First-principles data

* rock-salt ScN [Fm-3m], +2.25% biaxial strain in the (001) plane, other dimensions held: GGA-PBEsol lowest ω_opt(Γ) (< 0 if imaginary) 230.8 cm^-1
* Ni3 S2 Ti2 [R-3m], on the lattice of Ni3Sn2S2: GGA-PBEsol average DOS within approximately ±0.2 eV of the Fermi level 1.207 states/eV per atom, DOS spin polarization near EF 15.13 %, highest spin magnetic moment among all atomic sites 0.309 μ_B
* Cd1 Mg1 S3 Zn1 [P3m1]: GGA-PBEsol static dielectric constant κ 9
* hexagonal ReB2, at 8 GPa: r²SCAN room-temperature resistivity 6 μΩ cm
* zinc-blende GaSb [F-43m], -3% uniaxial strain along [001], other dimensions held: PBE0 calculated band gap 1.8 eV [experiment: unstrained GaSb (sphalerite, F-43m): band gap 0.72 eV]
* Ru3Ir [P-6m2]: GGA-PBE average volume per atom 14 Å^3/atom
* Al3BP4 [P-43m]: PET-OMat-S (machine-learned potential) energy relative to the composition-weighted average of BP and AlP in their F-43m forms 154.9 meV per atom
* B2 N1 P1 [P-4m2]: LDA average electron effective mass 0.25 m_e
* KH [Fm-3m]: r²SCAN+rVV10 hole effective mass (harmonic mean over directions) 1.240 m_e
* hcp Re [P6_3/mmc], -1.2% biaxial strain in the (0001) plane: PET-OMAD-S (machine-learned potential) lowest ω_opt(Γ) (< 0 if imaginary) 119.8 cm^-1
* Au2 Sc1 [I4/mmm]: GGA-PBEsol crystal density 13.63 g cm⁻³, mean NN distance 2.850 Å, lattice constant a 3.508 Å, c 8.691 Å, avg. NN distance at the Au site (10 neighbors) 2.880 Å [experiment: a = 3.508, c = 8.725 Å (MoSi2 type)]
* P1 Sb1 Y2 [P4/mmm]: PET-OMAD-S (machine-learned potential) compression modulus 75 GPa
* Nb3Al5 [P4/mmm]: PET-OMat-S (machine-learned potential) average volume per atom 17 Å^3/atom
* Al2AsP [P-4m2]: r²SCAN average volume per atom 22 Å^3/atom
* B1 Ga1 N1 P1 [P3m1]: CHGNet 0.3.0 (machine-learned potential) average volume per atom 12 Å^3/atom
* Ir3 Pt1 [P-6m2]: GGA-PBEsol room-temperature resistivity 16 μΩ cm
* hexagonal TiB2: MS2 average volume per atom 8 Å^3/atom [experiment: volume 8.59 Å³/atom (diffraction)]
* rock-salt SrTe [Fm-3m]: TPSS average volume per atom 38 Å^3/atom
* Au2 Zr1 [I4/mmm]: CHGNet 0.3.0 (machine-learned potential) second-order elastic constant C44 2.91 GPa, isotropic Poisson ratio (VRH) 0.459
* ScIn3 [Pm-3m], on the lattice of LaIn3: AM05 (remark: doubtful) average DOS within approximately ±0.2 eV of the Fermi level 0.527 states/eV per atom
* rock-salt RbI [Fm-3m]: GW (G0W0 from PBE) calculated band gap 6.0 eV [experiment: band gap 6.1 eV (rocksalt)]
* Mg1 O1, +4.5% shear strain between [001] and [110]: GGA-PBEsol hole effective mass (harmonic mean over directions) 0.855 m_e, isotropic shear modulus μ (Hill approximation) 124.3 GPa, Young's modulus (Voigt–Reuss–Hill average) 295.4 GPa, elastic strain energy 8.531 meV per atom, shear stress 6.489 GPa [experiment: unstrained Mg1 O1 (Fm-3m): shear modulus 130.8 GPa; unstrained Mg1 O1 (cubic, Fm-3m): Young's modulus 320 GPa]
* Au1 Ge1 La1 [P6_3mc]: GGA-PBEsol (remark: doubtful) average DOS within approximately ±0.2 eV of the Fermi level 0.181 states/eV per atom
* Ga1 P1: r²SCAN+D3(BJ) hole effective mass (harmonic mean over directions) 0.227 m_e [experiment: hole mass 0.67 m_e (300 K)]